crystal	space group	functional	result	expt.
CsOsWO6	Imma	DFT (r2SCAN)	maximum spin moment within an atomic sphere 1.13 Bohr magnetons; mean spin splitting ⟨ΔEs⟩ of the filled bands (topmost 1 eV) 0.034 eV; avg. spin splitting (CBM to CBM + 1 eV) 0.090 eV; stabilization energy of the best altermagnetic state over the best competing magnetic state 3.5 meV per magnetic atom	-
Sn2Ca5Sb	#140	DFT (r2SCAN)	maximum spin moment within an atomic sphere 0.05 Bohr magnetons	-
Np2CeSr3N6	#12	DFT (r2SCAN)	maximum spin moment within an atomic sphere 2.64 Bohr magnetons	-
Ba2CuP2O8	#12	DFT (r2SCAN)	maximum spin moment within an atomic sphere 0.68 Bohr magnetons	-
Mn(VO)2(PO4)2·4H2O	#87	r2SCAN+U	maximum spin moment within an atomic sphere 4.22 Bohr magnetons	-
Pt3Pd2V	#11	DFT (r2SCAN)	maximum spin moment within an atomic sphere 1.31 Bohr magnetons	-
CaCrP2O7	P-1	r2SCAN+U	maximum spin moment within an atomic sphere 3.10 Bohr magnetons	-
Cu2BiLiO4	#129	r2SCAN+U	maximum spin moment within an atomic sphere 0.63 Bohr magnetons; mean spin splitting ⟨ΔEs⟩ of the filled bands (topmost 1 eV) 0.027 eV; avg. spin splitting (CBM to CBM + 1 eV) 0.065 eV; stabilization energy of the best altermagnetic state over the best competing magnetic state 3.1 meV per magnetic atom	-
WCuO4	#2	r2SCAN+U	maximum spin moment within an atomic sphere 0.71 Bohr magnetons	ordered moment 0.67 μB (for Cu)
Cu2CeNaF8	#97	r2SCAN+U	maximum spin moment within an atomic sphere 0.82 Bohr magnetons	-
Ir5MnSc2B2	#127	DFT (r2SCAN)	maximum spin moment within an atomic sphere 3.75 Bohr magnetons; mean spin splitting ⟨ΔEs⟩ of the filled bands (topmost 1 eV) 0.016 eV; avg. spin splitting (CBM to CBM + 1 eV) 0.018 eV; maximum spin polarisation of the current 0.0 %; stabilization energy of the best altermagnetic state over the best competing magnetic state 3.2 meV per magnetic atom	-
CoNaF3	#63	r2SCAN+U	maximum spin moment within an atomic sphere 2.64 Bohr magnetons; mean spin splitting ⟨ΔEs⟩ of the filled bands (topmost 1 eV) 0.001 eV; avg. spin splitting (CBM to CBM + 1 eV) 0.001 eV; stabilization energy of the best altermagnetic state over the best competing magnetic state 0.1 meV per magnetic atom	CoNaF3 (Pnma): ordered moment 3.4 μB (for Co, 4.2 K)
Ga2Co7Sc3	#166	DFT (r2SCAN)	maximum spin moment within an atomic sphere 1.86 Bohr magnetons	-
Mo3YBa4O12	#71	r2SCAN+U	maximum spin moment within an atomic sphere 1.00 Bohr magnetons	-
LiTlUTe3	Cmcm	r2SCAN+rVV10	maximum spin moment within an atomic sphere 2.18 Bohr magnetons; stabilization energy of the best altermagnetic state over the best competing magnetic state -18 meV per magnetic atom	-
WRb2OCl5	#107	r2SCAN+U+rVV10	maximum spin moment within an atomic sphere 0.33 Bohr magnetons	-
TiCo3O8	#186	r2SCAN+U	maximum spin moment within an atomic sphere 0.96 Bohr magnetons; stabilization energy of the best altermagnetic state over the best competing magnetic state -1.9 meV per magnetic atom	-
GdCeO2I2	#99	r2SCAN+rVV10	maximum spin moment within an atomic sphere 6.86 Bohr magnetons	-
MnYbGe	#62	DFT (r2SCAN)	maximum spin moment within an atomic sphere 3.89 Bohr magnetons; stabilization energy of the best altermagnetic state over the best competing magnetic state -100 meV per magnetic atom	-
Ru2PuSi2	#139	DFT (r2SCAN)	maximum spin moment within an atomic sphere 4.84 Bohr magnetons	-
Na2Ni(SeO4)2·2H2O	#2	r2SCAN+U	maximum spin moment within an atomic sphere 1.72 Bohr magnetons	-
Co3FeSb12	#148	DFT (r2SCAN)	maximum spin moment within an atomic sphere 1.45 Bohr magnetons	-
ScYCsI6	#5	r2SCAN+rVV10	maximum spin moment within an atomic sphere 0.53 Bohr magnetons	-
ZnIr4V3	#123	DFT (r2SCAN)	maximum spin moment within an atomic sphere 0.77 Bohr magnetons	-